{"compound": "Zr₂CuAl", "space_group": "P4/mmm", "method": "GGA-PBEsol", "density of electronic states g(E) within roughly 0.2 eV on either side of the Fermi level [states/eV per atom]": 0.565, "mean carrier speed at the Fermi energy [10⁵ m/s]": 3.783, "shear modulus (VRH average) [GPa]": 53.15, "Young's modulus (Voigt–Reuss–Hill average) [GPa]": 138.7, "elastic tensor component C11 [GPa]": 164.1, "elastic tensor component C12 [GPa]": 82.55}
{"compound": "Ru2AlB2", "space_group": "Cmmm", "method": "GGA-PBEsol", "density of electronic states g(E) within roughly 0.2 eV on either side of the Fermi level [states/eV per atom]": 0.334}
{"compound": "PrMo₂Si₂C", "space_group": "P4/mmm", "system": "biaxially strained by -2.25% in the (001) plane, cell otherwise fixed", "method": "r²SCAN", "density of electronic states g(E) within roughly 0.2 eV on either side of the Fermi level [states/eV per atom]": 0.453, "total energy per atom referenced to zero strain [meV per atom]": 26.75, "mean in-plane stress (negative in compression) [GPa]": -12.39}
{"compound": "Ca₈Rh", "space_group": "Fm-3m", "method": "MS2", "remark": "doubtful", "density of electronic states g(E) within roughly 0.2 eV on either side of the Fermi level [states/eV per atom]": 0.760}
{"compound": "PuGa", "space_group": "I4/mmm", "method": "r²SCAN", "remark": "doubtful: it relaxed to a cell whose proportions differ from the given one's by over 8%", "density of electronic states g(E) within roughly 0.2 eV on either side of the Fermi level [states/eV per atom]": 1.481, "electron spin polarization in an energy window around E_F [%]": 77.37, "largest single-site spin moment (m_max) [Bohr magnetons]": 5.368}
{"compound": "PbTi2HfO6", "space_group": "Fm-3m", "system": "at 8 GPa", "method": "r²SCAN", "remark": "doubtful", "density of electronic states g(E) within roughly 0.2 eV on either side of the Fermi level [states/eV per atom]": 0.365, "largest single-site spin moment (m_max) [Bohr magnetons]": 0.908}
{"compound": "CoPt₂Ni₅", "space_group": "I4/mmm", "method": "GGA-PBEsol", "density of electronic states g(E) within roughly 0.2 eV on either side of the Fermi level [states/eV per atom]": 1.381, "electron spin polarization in an energy window around E_F [%]": -67.57, "largest single-site spin moment (m_max) [Bohr magnetons]": 1.860}
{"compound": "Sc₄ZrAg", "space_group": "P4/mmm", "method": "GGA-PBEsol", "density of electronic states g(E) within roughly 0.2 eV on either side of the Fermi level [states/eV per atom]": 1.470, "shear modulus (VRH average) [GPa]": 32.19, "Young's modulus (Voigt–Reuss–Hill average) [GPa]": 83.39, "elastic tensor component C11 [GPa]": 111.6, "elastic tensor component C12 [GPa]": 28.76, "elastic tensor component C13 [GPa]": 58.91}
{"compound": "antiperovskite Sc3InN", "space_group": "Pm-3m", "system": "+1.5% uniaxial strain along [001]", "method": "GGA-PBEsol", "density of electronic states g(E) within roughly 0.2 eV on either side of the Fermi level [states/eV per atom]": 0.470, "total energy per atom referenced to zero strain [meV per atom]": 2.369, "uniaxial normal stress (compression negative) [GPa]": 3.000}
{"compound": "IrPd3Ge4", "space_group": "Pm", "method": "LDA", "density of electronic states g(E) within roughly 0.2 eV on either side of the Fermi level [states/eV per atom]": 0.271}
{"compound": "Ta₅CN₄", "space_group": "R-3m", "system": "under 1.5 GPa", "method": "GGA-PBEsol", "density of electronic states g(E) within roughly 0.2 eV on either side of the Fermi level [states/eV per atom]": 0.371}
{"compound": "carbon disulfide", "space_group": "P-3m1", "method": "HSE06", "density of electronic states g(E) within roughly 0.2 eV on either side of the Fermi level [states/eV per atom]": 0.297, "mean carrier speed at the Fermi energy [10⁵ m/s]": 8.626}
{"compound": "MnPtCo₄", "space_group": "Cmmm", "method": "GGA-PBEsol", "density of electronic states g(E) within roughly 0.2 eV on either side of the Fermi level [states/eV per atom]": 0.912, "electron spin polarization in an energy window around E_F [%]": -20.96, "largest single-site spin moment (m_max) [Bohr magnetons]": 3.108}
{"compound": "V₉Ir", "space_group": "C2/m", "method": "r²SCAN", "density of electronic states g(E) within roughly 0.2 eV on either side of the Fermi level [states/eV per atom]": 1.141}
{"compound": "CeRu2As2", "space_group": "I4/mmm", "method": "HSE06", "density of electronic states g(E) within roughly 0.2 eV on either side of the Fermi level [states/eV per atom]": 0.292, "electron spin polarization in an energy window around E_F [%]": 0.20, "largest single-site spin moment (m_max) [Bohr magnetons]": 0.953}
{"compound": "In₂GaP₂As", "space_group": "Immm", "system": "under 10 GPa", "method": "LDA", "density of electronic states g(E) within roughly 0.2 eV on either side of the Fermi level [states/eV per atom]": 0.473}
{"compound": "TaW₇", "space_group": "C2/m", "system": "uniaxial [100] strain of +0.8%", "method": "r²SCAN", "density of electronic states g(E) within roughly 0.2 eV on either side of the Fermi level [states/eV per atom]": 0.351, "total energy per atom referenced to zero strain [meV per atom]": 1.120, "uniaxial normal stress (compression negative) [GPa]": 2.817}
{"compound": "Nb2MoS4Se2", "space_group": "P-6m2", "method": "TASK", "density of electronic states g(E) within roughly 0.2 eV on either side of the Fermi level [states/eV per atom]": 0.643}
{"compound": "Ti₂Cu₃Ag₃", "space_group": "Pmm2", "system": "biaxially strained by +2.4% in the (001) plane, cell otherwise fixed", "method": "r²SCAN", "density of electronic states g(E) within roughly 0.2 eV on either side of the Fermi level [states/eV per atom]": 0.710, "total energy per atom referenced to zero strain [meV per atom]": 14.40, "mean in-plane stress (negative in compression) [GPa]": 6.299}
{"compound": "Zr2Mn3Ga", "space_group": "R-3m", "system": "at 5 GPa", "method": "GGA-PBEsol", "density of electronic states g(E) within roughly 0.2 eV on either side of the Fermi level [states/eV per atom]": 1.000}
{"compound": "TiTaNbCo", "space_group": "F-43m", "system": "on the lattice of TiTaMoCo", "method": "rSCAN", "density of electronic states g(E) within roughly 0.2 eV on either side of the Fermi level [states/eV per atom]": 0.864, "mean carrier speed at the Fermi energy [10⁵ m/s]": 2.939, "electron spin polarization in an energy window around E_F [%]": -27.58, "largest single-site spin moment (m_max) [Bohr magnetons]": 0.467}
{"compound": "diniobium carbide", "space_group": "P-3m1", "system": "(10-10)-plane biaxial strain: +2.25%", "method": "AM05", "density of electronic states g(E) within roughly 0.2 eV on either side of the Fermi level [states/eV per atom]": 0.434, "mean carrier speed at the Fermi energy [10⁵ m/s]": 4.553, "total energy per atom referenced to zero strain [meV per atom]": 11.09, "mean in-plane stress (negative in compression) [GPa]": 6.631}
{"compound": "Rh2NiPtAl4", "space_group": "Amm2", "system": "at 10 GPa", "method": "LDA", "remark": "doubtful: the average over energy may be far from the value at the Fermi level itself, and can even change the other way", "density of electronic states g(E) within roughly 0.2 eV on either side of the Fermi level [states/eV per atom]": 0.370}
{"compound": "CoPd3", "space_group": "P4/nmm", "system": "on the lattice of CoNi3", "method": "HSE06", "density of electronic states g(E) within roughly 0.2 eV on either side of the Fermi level [states/eV per atom]": 0.514, "electron spin polarization in an energy window around E_F [%]": -57.52, "largest single-site spin moment (m_max) [Bohr magnetons]": 2.112, "experimental value": "unstrained CoPd3 (alloy, Fm-3m): ordered moment 2 μB (for Co, neutron diffuse scattering)"}